Computed values

Compound & Space group & Case & Theory & Remark & Result & experimental value \\
\hline
AuGeAs & R3m & on the lattice of AuSiAs & r2SCAN0 & - & calculated E_g 1.65 eV & - \\
hafnium disulfide & R-3m, #166 & at p = 1.5 GPa & PBEsol on HSE06 bands+SOC & - & isotropic average of the electron mobility at T = 300 K 63.88 cm² V⁻¹ s⁻¹; mobility of electrons within the basal plane at T = 300 K 72.44 cm² V⁻¹ s⁻¹; c-axis electron mobility at 300 K 46.77 cm² V⁻¹ s⁻¹ & - \\
Ba2SrH3O3Br3 & R3, #146 & [11-20] axis strained uniaxially by +1% & DFT-HSE06 & - & calculated min. direct gap 5.493 eV & - \\
SrZrNi2 & P4/mmm, #123 & - & DFT-r2SCAN & without LO-TO splitting & highest Γ-point phonon frequency 202 cm-1 & - \\
KAgO2 & C2/c, #15 & +1% biaxial strain parallel to (001) & r2SCAN+D4 & - & elastic strain energy 0.644 meV/atom; mean biaxial stress (tension positive) 0.526 GPa & - \\
half-Heusler NbIrGe & - & [111] axis strained uniaxially by +3% & TM & - & elastic strain energy 8.346 meV/atom; applied uniaxial stress (σ > 0 for tension) 7.260 GPa & - \\
CuInW2O8 & C2/c, #15 & - & DFT-HSE06 & - & a 9.698 Å; b 11.80 Å; length of lattice vector c 4.966 Å; mass density 7.880 g/cm^3; mean nearest-neighbour distance 1.875 Å; β (conventional cell) 91.12 degrees & a = 9.658, b = 11.65, c = 4.986 Å (X-ray diffraction, on the paper's own axes) \\
Sc2LiGa & I4/mmm, #139 & - & DFT-PBEsol & - & mean density of states in a window of roughly ±0.4 eV centred on E_F 0.837 states/eV per atom; highest phonon frequency at q = 0 for the cell used in the calculation 369.8 cm-1 & - \\
Sr3Ga4 & Immm, #71 & - & DFT-PBEsol & - & lowest Γ-point phonon frequency excluding acoustic modes (imaginary reported as negative) 55.96 cm-1 & - \\
tungsten triselenide & Im-3, #204 & - & PET-OMAD-S (machine-learned potential) & without LO-TO splitting & highest Γ-point phonon frequency 266 cm-1 & - \\
LaYMn2Os2P4 & C222 & - & DFT-r2SCAN & - & formation energy per atom -0.83 eV/atom & - \\
ordered Ba0.75Ca0.25Te & Cmmm, #65 & -1% biaxial strain parallel to (001) & PET-MAD-S 1.6+D3(BJ) (machine-learned potential) & - & elastic strain energy 1.628 meV/atom; mean biaxial stress (tension positive) -0.670 GPa & - \\
Pt3InSb & P-6m2, #187 & - & DFT-HSE06 & - & volume 19.0 Å3/atom & - \\
RbPbSbCl6 & P312, #149 & - & mBJ & - & harmonic mean of the directional hole effective masses 5.385 m_0 & - \\
Mn2FeSn & F-43m, #216 & - & DFT-PBEsol & doubtful & formation energy per atom 0.08 eV/atom & - \\
gamma-silicon nitride & Fd-3m, #227 & - & rev-vdW-DF2 & - & calculated min. direct gap 3.463 eV & band gap 4.85 eV (powder, soft X-ray emission and absorption) \\
Pb5C4Ge & I-4m2 & -0.5% biaxial strain in the (001) plane & DFT-r2SCAN & - & lowest Γ-point phonon frequency excluding acoustic modes (imaginary reported as negative) 29.66 cm-1 & - \\
ordered Sc0.8In0.2N & Immm, #71 & - & DFT-HSE06 & - & calculated min. direct gap 1.882 eV & - \\
Ir8PdPt & P4/m, #83 & - & DFT-PBEsol & - & volume 14.2 Å3/atom & - \\
Nb2PdSi2 & Immm, #71 & - & DFT-r2SCAN & - & mass density 7.608 g/cm^3; mean nearest-neighbour distance 2.486 Å; a 3.770 Å; b 5.224 Å; length of lattice vector c 7.724 Å; average distance from the Nb site to its 15 nearest neighbors 2.977 Å & - \\
NbCu2 & Immm, #71 & - & DFT-r2SCAN & doubtful: the k-mesh, or the interpolation on it, may be too coarse & mean density of states in a window of roughly ±0.2 eV centred on E_F 0.487 states/eV per atom; mean Fermi speed 4.072 10⁵ m/s & - \\
orthorhombic palladium monosilicide & - & -2.4% biaxial strain parallel to (100) & r2SCAN-L & doubtful & elastic strain energy 11.93 meV/atom & - \\
AgCu2Pt & P-6m2, #187 & - & DFT-r2SCAN & - & formation energy per atom -0.01 eV/atom & - \\
Cu2YGaSe4 & I-42m & - & DFT-HSE06 & - & calculated E_g 2.14 eV & - \\
Ca2HgO3 & R-3m & - & r2SCAN+D3(BJ)-ATM & - & volume 15.7 Å3/atom & - \\
BAl4Sb3As2 & R3m, #160 & - & SevenNet-0 (machine-learned potential) & - & lowest Γ-point phonon frequency excluding acoustic modes (imaginary reported as negative) 29.15 cm-1 & - \\
Ni4Ag4Ge & I4/mmm, #139 & - & DFT-r2SCAN & - & volume 14.2 Å3/atom & - \\
Cs3Rb3Au2Br4 & C2/m & - & DFT-PBEsol & doubtful & harmonic mean of the directional hole effective masses 1.571 m_0 & - \\
HfTiSi2S8 & I-4m2, #119 & [100] axis strained uniaxially by -1.5% & PBE0 & - & calculated min. direct gap 2.787 eV & - \\
Cs2MgPbSe4 & I-42m, #121 & - & LDA+SOC & doubtful & effective mass of electrons 0.75 m_0 & - \\
SnCl3Br & Pmn21, #31 & at p = 4.5 GPa & PET-OMat-S+D3(BJ) (machine-learned potential) & without LO-TO splitting & highest Γ-point phonon frequency 386 cm-1 & - \\
ordered HgS0.2Te0.8 & Imm2, #44 & - & DFT-PBEsol & - & bulk modulus B 44 GPa & - \\